DFT results

In the lab, NiSi (Pnma) at ambient pressure shows a volume of 12.09 Å³/atom (diffraction). According to DFT-PBE, MnP-type NiSi (Pnma) (at 2.5 GPa) has a volume of 12.1 Å³/atom.
At the PET-OMat-S+D3(BJ) (machine-learned potential) level, the indium gallium phosphide InGa5P6 (Cm) shows a shear modulus (Hill average) of 44.56 GPa, a Young's modulus (Hill average) of 112.3 GPa, a Poisson's ratio (Hill average) of 0.260, a Vickers hardness (empirical estimate) of 6.728 GPa, a longitudinal speed of sound in a polycrystal of 5.671 km/s and a transverse speed of sound in a polycrystal of 3.230 km/s.
At the DFT (r2SCAN) level, Ga8P3As5 (P2) shows a volume of 21.8 Å³/atom.
According to DFT-PBEsol, epsilon-bismuth oxide ((100) biaxial strain, ε = -0.5%) has a longest distance from Bi to its first shell of neighbours of 2.509 Å and a strain normal to the (100) plane of 0.563 %.
According to revPBE, the magnesium lanthanum tantalum oxide Mg2LaTaO6 (C2/m) has a mean electron mass of 0.61 m_e.
According to DFT-PBE, ordered PbZr0.5Ti0.5O3 (P4mm) has a calculated smallest direct gap of 1.875 eV.
At the DFT-PBEsol level, AsCu6SbSe8 (Amm2) shows a density of states within about 0.4 eV of the Fermi level of 0.390 states/eV per atom.
At the DFT-PBE level, Tb2Zr2Co3P8 (P-4m2) shows a lattice constant a of 3.640 Å and a lattice constant c of 18.23 Å.
At the DFT-PBE level, ordered In0.5Al0.5BP2 (Amm2) (under uniaxial strain of -1% in the [001] direction) shows a calculated band gap of 0.39 eV.
According to PET-MAD-S 1.6 (machine-learned potential), the indium gallium aluminum nitride InGa3Al2N6 (P3m1) has an elastic constant C44 of 82.49 GPa.
According to PET-OMat-S (machine-learned potential), the ruthenium zirconium nitride Ru2ZrN3 (I4/mmm) has a volume of 10.6 Å³/atom.
Experiment gives SiSe2 (phase not stated) a formation enthalpy of -177.6 kJ/mol (single crystal, 298.15 K, fluorine combustion calorimetry). At the DFT-PBEsol level, SiSe2 (P42/mnm) shows an energy of formation of -0.12 eV/atom.
At the AM05 level, the Zr-V-W-Re compound Zr4V4W3Re (C2/m) (under uniaxial strain of +1% in the [100] direction) shows an energy relative to the unstrained cell of 0.868 meV/atom and a uniaxial stress, positive in tension of 1.559 GPa.
At the DFT (LDA) level, ordered CsHgSbSe0.5S2.5 (Cm) shows a lattice constant a of 14.99 Å, a lattice constant b of 4.085 Å, a lattice constant c of 10.96 Å, a density of 5.688 g/cm³, a mean distance to the nearest neighbour of 2.662 Å and a β of the conventional cell of 90.36 °.
At the DFT (r2SCAN) level, lithium scandium tetrafluoride (R-3m) (remark: doubtful) shows a hole mass (harmonic mean over directions) of 2.593 m_e.
At the HSE06@PBE level, a 2D form of silver bismuth chloride AgBiCl4 shows a calculated smallest direct gap of 3.143 eV.
At the HSE06@PBE level, ordered Si0.5Ge0.5 (Cm) shows a calculated smallest direct gap of 1.389 eV.
At the DFT-PBEsol level, Ta3Nb3Ge2 (R32) (+0.75% uniaxial strain along [0001]) shows a volume of 16.7 Å³/atom.
At the DFT-PBEsol level, the cesium potassium zinc selenide CsKZnSe2 (P-4m2) shows a calculated band gap of 0.73 eV.
At the DFT-PBEsol level, the Ir-Rh-Al compound IrRhAl6 (P-6m2) (constrained to the IrRhCu6 lattice) shows a density of states within about 0.2 eV of the Fermi level of 0.243 states/eV per atom.
Experimentally, unstrained In6Se7 (P21) has a volume of 25.55 Å³/atom (diffraction). At the PET-OMAD-S (machine-learned potential) level, In6Se7 (P21/m) (+1.6% biaxial strain in the (001) plane) shows a volume of 25.7 Å³/atom.
At the DFT-PBEsol level, the Fe-Co-Pt-Ni compound Fe2Co2PtNi (Amm2) ((010) biaxial strain, ε = +1.2%) shows a longest distance from Fe to its first shell of neighbours of 2.577 Å and a strain normal to the (010) plane of -1.487 %.
Measurements on Ga0.75Al0.25As (alloy, F-43m) find a band gap of 1.81 eV (film, 300 K, direct, reflectivity). At the GW (G0W0@PBE) level, ordered Ga0.75Al0.25As (Amm2) (8 GPa) shows a calculated band gap of 1.67 eV.
According to DFT-PBE, the tungsten vanadium selenide WVSe4 (P21/c) (spin-polarized, FM) (remark: doubtful) has a volume of 20.2 Å³/atom.
At the PBE+D3(BJ) level, zinc diselenite (C2/c) (constrained to the CdSe2O5 lattice) shows a calculated smallest direct gap of 3.225 eV.
According to WC, CsCl-type lithium auride (Pm-3m) has a density of states within about 0.2 eV of the Fermi level of 0.237 states/eV per atom.
According to vdW-DF-cx, ferroelectric lithium tantalate ((11-20) biaxial strain, ε = -1.2%) (remark: doubtful) has a mean electron mass of 0.86 m_e.
As measured, MgPbF6 (R-3) at ambient pressure has a volume of 13.88 Å³/atom (diffraction). At the DFT-PBEsol level, the magnesium lead fluoride MgPbF6 (P4/mmm) (3 GPa) shows a volume of 17.1 Å³/atom.
At the DFT-PBEsol level, cristobalite-type boron phosphate ((001) biaxial strain, ε = +0.75%) (remark: without LO-TO splitting) shows a top optical phonon of 1101 cm-1.
According to HSE06@PBE, Ge6SSe2Te3 (C2/m) (remark: doubtful: the step to a band edge, which was taken from another method's bands, may not hold here) has a calculated band gap of 0.61 eV.
According to SevenNet-0+D3(BJ) (machine-learned potential), MgZn3O4 (P3m1) (-1.5% biaxial strain in the (10-10) plane, other dimensions held) has an energy relative to the unstrained cell of 5.096 meV/atom and a mean in-plane stress, positive in tension of -4.633 GPa.
According to DFT-PBEsol, InGaN2 (P3m1) has a lattice constant a of 3.354 Å, a lattice constant c of 11.00 Å, a density of 6.587 g/cm³ and a mean distance to the nearest neighbour of 2.009 Å.